DFT results

PET-OMAD-S+D3(BJ) (machine-learned potential) predicts that Be2SSe (P-4m2) has a volume of 15.0 Å³/atom.

LDA gives Sr2IrRuFe2Sn4 (C222) (on the lattice of Sr2IrRuFe2Ge4) a calculated band gap of 0.00 eV.

r²SCAN predicts that GaS (Pnnm) has a static dielectric constant of 10.2. Experiment gives GaS (P63/mmc) a static permittivity of 8.63 (average over crystal directions).

r²SCAN predicts that FrPtH (Cmcm) has a mean electron effective mass of 0.42 m_e.

GW (G0W0@HSE06) predicts that KGeP (P3m1) has a calculated band gap of 1.77 eV.

SCAN+rVV10 predicts that Ga3As2Sb (P3m1) has a formation energy of -0.25 eV/atom.

HSE12s gives Co2AlSi2 (P-3m1) (-0.75% biaxial strain in the (10-10) plane) (remark: without LO-TO splitting) a highest zone-center phonon frequency of 459 cm-1.

HSE12s predicts that PtRh3 (Pm-3m) (remark: without LO-TO splitting) has a highest zone-center phonon frequency of 239 cm-1.

r²SCAN predicts that YPb2BiO6 (C2/m) (on the lattice of YPb2SbO6) has a mean electronic relative permittivity of 5.642 and a long-wavelength refractive index (mean over directions) of 2.375.

r²SCAN predicts that MgCuAl4 (C2/m) (on the lattice of MgAgAl4) has a lowest optical phonon at the zone centre (negative if imaginary) of 39.68 cm⁻¹.

PET-OMAD-S (machine-learned potential) predicts that ZrRuAl2 (F-43m) has a shear modulus (Hill average) of 34.23 GPa, a Young's modulus (Hill average) of 95.31 GPa, an elastic constant C11 of 159.5 GPa, an elastic constant C12 of 141.2 GPa, an elastic constant C44 of 75.83 GPa and a Poisson's ratio (Hill average) of 0.392.

GGA-PBEsol gives SiZr2TiO8 (Cmm2) a volume of 10.8 Å³/atom.

HSE gives Ni2Al (Cmc21) (at 5 GPa) a lowest optical phonon at the zone centre (negative if imaginary) of 85.89 cm⁻¹.

PET-OMAD-S (machine-learned potential) gives Cu6In2N (Fm-3m) a longitudinal speed of sound in a polycrystal of 4.282 km/s, a transverse speed of sound in a polycrystal of 1.865 km/s and an elastic Debye temperature of 267.1 K.

r²SCAN gives SiC (P3m1) (+3% biaxial strain in the (11-20) plane) (remark: without LO-TO splitting) a highest zone-center phonon frequency of 879 cm-1. In the lab, unstrained SiC (3-layer polytype, F-43m) shows a highest zone-centre phonon of 795 cm⁻¹ (Raman).

HSE gives fluorite CdF2 a calculated band gap of 5.18 eV. In the lab, it shows a band gap of 8.0 eV (cubic fluorite).

HSE06+D3 gives Mo2SSe2Te (Pm) (-1% biaxial strain in the (001) plane) a longest distance from Se to its first shell of neighbours of 2.511 Å and a strain normal to the (001) plane of 0.584 %.

PET-OMat-S (machine-learned potential) gives BaPt3Si2 (P6/mmm) a bulk modulus of 119 GPa.

PET-MAD-S 1.6 (machine-learned potential) gives RbBrCl2 (R-3m) a bulk modulus of 13 GPa.

GGA-PBEsol predicts that Sc2Ru3Ir (R-3m) has an elastic constant C33 of 321.1 GPa, an elastic constant C44 of 72.53 GPa, a Poisson's ratio (Hill average) of 0.358, a longitudinal speed of sound in a polycrystal of 5.502 km/s, a transverse speed of sound in a polycrystal of 2.587 km/s and an elastic Debye temperature of 344.2 K.

r²SCAN predicts that InGaAlSb3 (Cc) has a mean electron effective mass of 0.05 m_e.

MS2 predicts that Sc2C (R-3m) (remark: doubtful: it includes the strain energy of another functional's geometry) has a formation energy of -0.56 eV/atom.

SOGGA predicts that chalcopyrite CdGeAs2 has a volume of 24.7 Å³/atom.

GGA-PBEsol predicts that ScRh2NiB (P4/mmm) has an elastic constant C33 of 368.0 GPa, an elastic constant C44 of 67.06 GPa, a Poisson's ratio (Hill average) of 0.299, a longitudinal speed of sound in a polycrystal of 6.344 km/s, a transverse speed of sound in a polycrystal of 3.394 km/s and an elastic Debye temperature of 482.7 K.